{"compound": "Cu1 Fe1 Hf2 O6", "space_group": "R3", "method": "HSE", "theoretical energy gap [eV]": 1.43}
{"compound": "C2 Hf3 N2 Zr1", "space_group": "C2/m", "system": "+2.4% biaxial strain in the (001) plane, other dimensions held", "method": "GGA-PBE", "theoretical energy gap [eV]": 0.00}
{"compound": "Al1 Ga1 In2 N4", "space_group": "Pm", "system": "-1% uniaxial strain along [010]", "method": "GGA-PBEsol", "theoretical energy gap [eV]": 0.60}
{"compound": "D022 VPd3", "space_group": "I4/mmm", "method": "WC", "remark": "not the ground state", "theoretical energy gap [eV]": 0.00}
{"compound": "C1 Hf2 N1", "space_group": "C2", "system": "+2.25% biaxial strain in the (001) plane, other dimensions held", "method": "GGA-PBE", "theoretical energy gap [eV]": 0.00}
{"compound": "C1 Mn1 O1 Si1", "space_group": "Cm", "system": "-0.75% biaxial strain in the (001) plane", "method": "revTPSS", "theoretical energy gap [eV]": 1.30}
{"compound": "Ga2 Se4 Zn1", "space_group": "Ama2", "system": "-1% biaxial strain in the (001) plane", "measured": "unstrained Ga2 Se4 Zn1 (defective stannite, I-42m): band gap 2.44 eV (single crystal, 0 K, temperature-dependent optical absorption)", "method": "HSE06@PBE", "theoretical energy gap [eV]": 1.76}
{"compound": "cubic WO₃", "system": "+1% biaxial strain in the (001) plane, other dimensions held", "measured": "unstrained WO3 (phase not stated): band gap 2.8 eV (orthorhombic)", "method": "HSE06@PBE", "theoretical energy gap [eV]": 2.15}